Calculated properties

1. trigonal ordered Cd0.5Zn0.5Se (P3m1), (11-20) surface, 6.3 Å slab: HSE06@PBE calculated minimum direct band gap 2.704 eV [measured: bulk Cd0.5Zn0.5Se (alloy, F-43m): band gap = 2.1 eV (experimental value quoted from Adachi's 2009 compilation)]
2. trigonal Nb4CP3 (P3m1), S substituting for P (S_P) (site 3 of 6), 16.7% S doping: r²SCAN+D3(BJ)-ATM average DOS within approximately ±0.4 eV of the Fermi level 0.460 states/eV per atom
3. monoclinic ordered Ge1.5Si1.5N4 (Pm), Al substituting for Ge (Al_Ge) (site 3 of 3), on 1 of 6 sublattice sites: WC (remark: doubtful: the moment doesn't fit the electron count, so bands are partly filled on this k-mesh) total magnetic moment per cell 0.746 Bohr magnetons, maximum spin magnetic moment on a single atom 0.217 Bohr magnetons
4. tetragonal Pb3S2Se (I4/mmm): DFT (PBEsol) B_0 57 GPa
5. 2H-WTe2 (P63/mmc), 2D form, 2-layer slab: DFT-LDA cleavage energy 0.24 J/m^2
6. orthorhombic Cs3BrI2 (Cmmm): PBE0@PBE calculated band gap 5.66 eV
7. hexagonal TaWS4 (P-6m2), Nb substituting for Ta (Nb_Ta), on 1 of 4 sublattice sites: r²SCAN+D3(BJ) substitution energy E_sub -0.05 eV
8. pyrite FeS2 (Pa-3): DFT (r2SCAN) (remark: doubtful: it includes the strain energy of another functional's geometry) E_form -0.53 eV per atom [measured: formation enthalpy = -178.2 kJ/mol, or -0.6156 eV/atom (pyrite, 298.15 K)]
9. romarchite (SnO), neutral missing Sn atom (v_Sn), -0.75% biaxial (001) strain, 32-atom supercell, O-rich conditions: DFT (r2SCAN) (remark: doubtful: it includes the strain energy of another functional's geometry) defect formation enthalpy ΔH_f -1.03 eV
10. orthorhombic CoNi2Si6 (Immm), (001) surface, 5.7 Å slab: DFT (PBE) E_surf 1.44 J/m^2
11. InS, sheet: hybrid DFT (HSE06) ionisation energy 6.95 eV
12. monoclinic ordered WS1.5Se0.5 (Pm), 2D form, 1L: r²SCAN+rVV10 ionisation energy 5.74 eV
13. orthorhombic KNa2AuO2 (Pnnm), (001) surface, 7.9 Å slab: DFT (PBE) CBM depth below vacuum 1.81 eV
14. NaYS2 (R-3m): SevenNet-l3i5 (machine-learned potential) volume 23.0 Å³/atom [measured: volume = 22.49 Å³/atom (302 K, diffraction)]
15. trigonal ordered GaTe0.125Se0.875 (P3m1), neutral missing Ga atom (v_Ga) (site 7 of 8), pure-element reservoirs, 48-atom supercell: SevenNet-0+D3(BJ) (machine-learned potential) defect formation enthalpy ΔH_f 1.90 eV
16. PtTe (R-3m), neutral Pt interstitial, 28-atom cell: DFT (PBE) average DOS within approximately ±0.4 eV of the Fermi level 0.463 states/eV per atom